DFT results

DFT-PBEsol predicts that Bi substituting for Sn in CdGa2SnAs4 (I-42m) (1 in 5) (remark: doubtful) has a ΔE_sub of 1.12 eV. WC gives the (110) surface of rubidium potassium sodium antimonide (RbKNaSb) (F-43m) (14.4 Å slab) (remark: doubtful: it includes the strain energy of another functional's geometry) a surface energy γ of 0.26 J/m2. hybrid DFT (HSE06) gives Vac_V^0 (site 2 of 4) in Hf3V8Mo intermetallic (Cm) (36-atom cell, chemical potentials of the pure elements) (remark: doubtful: it includes the strain energy of another functional's geometry) a formation energy of 1.67 eV. DFT (r2SCAN) gives V_Al^0 in Ag4Al3 intermetallic (R3) (28-atom supercell) a DOS within ~0.4 eV of EF of 0.266 states/eV per atom. HSE12 predicts that the (010) surface of MnFe2Co8Ni intermetallic (Cmm2) (10.5 Å slab) has a net spin moment of 2.20 Bohr magnetons per atom. SevenNet-l3i5 (machine-learned potential) predicts that Co3Pt2Ni4 intermetallic (C2/m) has a volume of 12.0 Å3/atom. r2SCAN+SOC predicts that TiNbMo4 intermetallic (Cmmm) has a DOS within ~0.2 eV of EF of 0.564 states/eV per atom. r2SCAN+rVV10 predicts that a (100)-oriented cobalt distannide surface (I4/mcm) (9.4 Å slab) has a surface energy γ of 1.10 J/m2. DFT (r2SCAN) predicts that the (101) surface of IrAuSn4 (P4/mmm) (7.5 Å film) has a DOS within ~0.2 eV of EF of 0.392 states/eV per atom. hybrid DFT (HSE06) predicts that Nb_W in ordered W0.5Mo0.5Se2 (P-6m2) (1-in-4 replacement) (remark: doubtful) has a calculated largest energy gap near the Fermi level of 0.789 eV. In experiments on W0.5Mo0.5Se2 (monolayer, P63/mmc), the optical gap is 1.65 eV (monolayer, 12 K, photoluminescence). DFT (LDA) gives ReS3Se3W2 (Cm) (remark: doubtful: it includes the strain energy of another functional's geometry) a formation energy from the elements of -0.62 eV atom⁻¹. DFT (r2SCAN) predicts that Sc_Hf in ordered HfTa0.5Nb0.5Ge (Immm) (1-in-10 replacement) has a DOS within ~0.4 eV of EF of 0.495 states/eV per atom. HISS gives a (11-20)-oriented titanium monoselenide surface (P-6m2) (6.7 Å slab) (remark: doubtful: it includes the strain energy of another functional's geometry) a surface energy γ of 1.09 J/m2. hybrid DFT (HSE06) gives the (10-10) surface of rhodium palladium arsenide (RhPdAs) (P-62m) (16.7 Å slab) a calculated band gap Eg of 0.00 eV. vdW-DF-C09 predicts that potassium nitride (P63/mcm) has a DOS within ~0.4 eV of EF of 0.765 states/eV per atom. DFT-PBEsol gives the (010) surface of Ca3Ni2Sn4 (C2/m) (9.1 Å film) a DOS within ~0.2 eV of EF of 0.629 states/eV per atom. hybrid DFT (HSE06) predicts that a (110)-oriented ordered In0.5Ga0.5As0.5Sb0.5 surface (P4mm) (13.4 Å slab) has a calculated band gap Eg of 0.00 eV. GAM gives a two-dimensional structure of Ge3I2S2 (C2/m) (2-layer) an electron affinity (EA) of 3.72 eV. hybrid DFT (HSE06) predicts that the (010) surface of FrZnI3 (Cmc21) (7.4 Å film) has a calculated band gap Eg of 4.30 eV. DFT (r2SCAN) gives Bi substituting for S (site 1 of 2) in InPS2Se2 (P1) (1 in 12) a total spin magnetic moment of the cell of 1 μ_B and a highest spin magnetic moment among all atomic sites of 0.319 μ_B. r2SCAN+SOC predicts that Pd_Ta^0 in TaPdZn2 intermetallic (P4/mmm) (32-atom supercell) has a DOS within ~0.4 eV of EF of 0.447 states/eV per atom. rMS-RPBEl predicts that GeSiC2 (Ama2) has a calculated band gap Eg of 0.00 eV. r2SCAN+SOC gives the (110) surface of PtAu3 (Pmmm) (11.6 Å film) a surface energy γ of 1.10 J/m2. hybrid DFT (HSE06) gives Zr2CrTiMn2 intermetallic (Cmcm) a volume of 15.2 Å3/atom.